[PBEsol] trigonal AuPdSn2 (space group P-31m, #162), under an applied pressure of 4 GPa: unit-cell edge length a = 7.121 angstrom, c = 5.531 angstrom, ρ_calc = 11.09 g cm⁻³, mean nearest-neighbor separation = 2.739 angstrom, min. Au–1NN distance = 2.737 angstrom, longest Au–X distance (X = first-shell neighbor) = 2.765 angstrom
[r2SCAN+rVV10] MoW3S8 (space group Imm2), -1% biaxial strain in the (010) plane: directionally averaged hole effective mass (harmonic mean) = 0.736 m_e, strain energy = 3.638 meV per atom, avg. in-plane stress (+ = tension) = -3.181 GPa
[SevenNet-0 (machine-learned potential)] rhombohedral ordered K0.5Na0.5PO3 (space group R3, #146): ΔHf = -1.90 eV/atom
[PBEsol] ZnSc2Se4 (space group Fd-3m): mean atomic volume = 23.2 Å^3/atom
[PBEsol] cubic cobalt aluminate (space group Fd-3m, #227) (remark: not the ground state): magnetic moment per atom = 0.43 μ_B/atom
[WC] tetragonal ordered PbS0.4Se0.4Te0.2 (space group I-4m2, #119) (remark: doubtful: it includes the strain energy of another functional's geometry): ΔHf = -0.26 eV/atom
[PET-OMAD-S (machine-learned potential)] PbBi2Se4, 2D form, uniaxial ΔL/L0 = +2% along the in-plane direction orthogonal to a shortest lattice vector: strain energy = 1.598 meV per atom, uniaxial stress as force per unit width (positive for tension) = 1.207 N/m
[r2SCAN+rVV10] orthorhombic scandium tantalate (space group Pnc2, #30): mean atomic volume = 11.6 Å^3/atom
[GLLB-SC] SnBiSbTe4, 2D form, -3% equibiaxial in-plane strain: theoretical bandgap energy = 1.32 eV
[HSE06@PBE] TlAu3S2 (space group C2/m): theoretical minimum direct band gap = 1.391 eV
[SevenNet-0 (machine-learned potential)] LuAg2GaO4 (space group C2/m): lowest Γ-point phonon frequency excluding acoustic modes (imaginary reported as negative) = 61.32 cm^-1
[optB88-vdW] rhombohedral Co3NiSi4 (space group R3, #146): electronic density of states near the Fermi level (within about 0.2 eV) = 0.384 states/eV per atom
[PBE] MgZn3SnO6 (space group R3m), -0.5% uniaxial strain along [1-100]: strain energy = 0.127 meV per atom, axial stress under uniaxial loading (tensile positive) = -0.594 GPa
[revPBE] tetragonal PdNi3 (space group P4/mmm, #123), -3.6% uniaxial deformation along [110]: theoretical bandgap energy = 0.00 eV
[PBE] cubic iron(II) oxide (space group Fm-3m, #225), initial structure: rock salt: electronic density of states near the Fermi level (within about 0.2 eV) = 0.680 states/eV per atom, spin polarisation in the vicinity of the Fermi level = -99.42 %, largest local magnetic moment (spin contribution) = 3.618 μ_B; vs measured: ordered moment = 4.03 μB (for Fe, for the composition Fe₀.₉₉O, at 8 K, by neutron diffraction, on a powder)
[PBEsol] cubic PtInSn (space group F-43m, #216), +3.6% uniaxial deformation along [001]: electronic density of states near the Fermi level (within about 0.2 eV) = 0.320 states/eV per atom, Fermi-surface average of vF = 10.15 10⁵ m/s, strain energy = 8.100 meV per atom, axial stress under uniaxial loading (tensile positive) = 3.237 GPa
[LDA] monoclinic ordered MgSe0.4Te0.6 (space group C2/m, #12): theoretical minimum direct band gap = 0.839 eV
[PBEsol] spinel nickel cobalt sulfide: mean atomic volume = 13.9 Å^3/atom
[PBEsol] wurtzite cadmium oxide, ε_biax = -1% in the (11-20) plane: mean atomic volume = 16.2 Å^3/atom; vs measured: unstrained CdO (Fm-3m): volume = 12.94 Å³/atom (diffraction)
[MACE-MPA-0 (machine-learned potential)] tetragonal ordered Hg0.8Mg0.2Se0.2Te0.8 (space group I-4, #82), +1.5% uniaxial deformation along [110]: mean atomic volume = 35.4 Å^3/atom
[PBEsol] tetragonal SnHgS2 (space group P4/mmm, #123): mean atomic volume = 21.8 Å^3/atom
[PBE] NaI (space group Fm-3m), +2.4% biaxial strain in the (001) plane: mean atomic volume = 36.1 Å^3/atom; vs measured: unstrained NaI (Fm-3m): volume = 33.90 Å³/atom (diffraction)
[PBEsol] orthorhombic ordered Zr0.5Ti0.5Si (space group Pmmn, #59): ΔHf = -0.64 eV/atom
[MACE-MPA-0 (machine-learned potential)] orthorhombic Sr3SnTi2O9 (space group Cmmm, #65), ε_biax = +2.4% in the (001) plane: mean atomic volume = 13.2 Å^3/atom
[WC] trigonal ordered AlAs0.5Sb0.5 (space group P3m1, #156), ε_biax = -2% in the (0001) plane: mean atomic volume = 25.2 Å^3/atom
[PBEsol] monoclinic Si9C (space group Cm, #8): ΔHf = 0.10 eV/atom
[PBE] trigonal ordered Sr0.5Ca0.5CuSb (space group P-3m1, #164), -2% uniaxial deformation along [0001]: strain averaged over the two transverse directions = 0.304 %
[r2SCAN] hexagonal-diamond germanium (space group P6_3/mmc, #194), (0001) biaxial strain, ε∥ = +1.5%, ε⊥ = 0: lowest Γ-point phonon frequency excluding acoustic modes (imaginary reported as negative) = 58.29 cm^-1
[PW91] trigonal AgCu2Sn (space group P3m1, #156): electronic density of states near the Fermi level (within about 0.4 eV) = 0.250 states/eV per atom
[LDA] cubic Sr2MnBiO6 (space group Fm-3m, #225): magnetic moment per atom = 0.33 μ_B/atom
[PBEsol] orthorhombic BaTiTe2H2 (space group Pmm2, #25): mean atomic volume = 19.3 Å^3/atom
[r2SCAN] orthorhombic KMgMnF6 (space group Imma, #74): magnetic moment per atom = 0.00 μ_B/atom